[PET-OMat-S (machine-learned potential)] Ga1 In1 P1 Sb1 (No. 160): average volume per atom = 28 Å3/atom
[hybrid DFT (HSE06)] Au2 Hg1 S3 Se1 Si1 (No. 8): average volume per atom = 25 Å3/atom
[vdW-DF3-opt2] I1 Sb1 Zn1 (No. 63) (remark: without LO-TO splitting): highest phonon wavenumber at q = 0 (without LO–TO splitting) = 219 cm⁻¹
[PET-OMAD-S+D3(BJ) (machine-learned potential)] Ba2 Hf1 Se4 (No. 139), under biaxial strain of +1.5% in the (001) plane: average volume per atom = 30 Å3/atom
[hybrid DFT (HSE06)] La2Rh (Fm-3m): near-Fermi-level density of states (DOS, window half-width ≈ 0.2 eV) = 0.846 states/eV per atom, Fermi velocity averaged over the Fermi surface = 4.635 10⁵ m/s, c11 = 119.3 GPa, c12 = 27.08 GPa, c44 = -11.64 GPa
[PET-OMAD-S (machine-learned potential)] Ti2Ru3RhAl2 (P4/mmm): lowest optical phonon frequency at Γ (imaginary shown as negative) = 88.69 cm⁻¹
[DFT (PBEsol)] Cl1 Na1 O2 (No. 63): formation enthalpy = -0.7 eV atom⁻¹ [measured: Cl1 Na1 O2 (C2/c): formation enthalpy -72.65 kcal/mol, or -0.7876 eV/atom (298 K)]
[DFT (PBEsol)] Ca1 F2 (No. 225), uniaxial strain ε = -2.25% along [111] (remark: without LO-TO splitting): highest phonon wavenumber at q = 0 (without LO–TO splitting) = 328 cm⁻¹ [measured: unstrained Ca1 F2 (fluorite, Fm-3m): highest zone-centre phonon 323 cm⁻¹ (single crystal, 300 K, Raman spectroscopy)]
[DFT (PBEsol)] MgK2ZnH5F (I4mm): conduction-band effective mass = 0.36 mₑ
[PET-OMAD-S (machine-learned potential)] Au2 Ba1 Ca1 Zn1 (No. 119): bulk modulus B = 48 GPa
[HSEsol] Ag1 C1 N1 O1 (No. 11): calculated band-gap energy = 4.4 eV
[DFT (PBEsol)] H6 Os1 Th1 (No. 166): lowest optical phonon frequency at Γ (imaginary shown as negative) = 70.98 cm⁻¹, mean electronic dielectric constant ε∞ = 9.783, direction-averaged n(0) = 3.128, Δn (ne − no) = 0.038
[r2SCAN+D4] Mg3 Se4 Zn1 (No. 38), under biaxial strain of +1% in the (010) plane: calculated direct band gap = 2.627 eV
[MACE-MPA-0 (machine-learned potential)] In1 Ni9 Sb2 (No. 164): average volume per atom = 13 Å3/atom
[AM05] As1 Ta1 (No. 71): near-Fermi-level density of states (DOS, window half-width ≈ 0.2 eV) = 0.504 states/eV per atom, Fermi velocity averaged over the Fermi surface = 5.007 10⁵ m/s
[DFT (PBEsol)] CSi9 (I-4) (remark: doubtful): mean electronic dielectric constant ε∞ = 14.11, average lattice thermal conductivity at room temperature = 65.35 W/(m K), lattice contribution to the thermal conductivity normal to the c axis at room temperature = 63.65 W/(m K), lattice contribution to the c-axis thermal conductivity at room temperature = 68.75 W/(m K), average lattice thermal conductivity of the isotopically pure crystal at room temperature = 67.56 W/(m K), direction-averaged n(0) = 3.757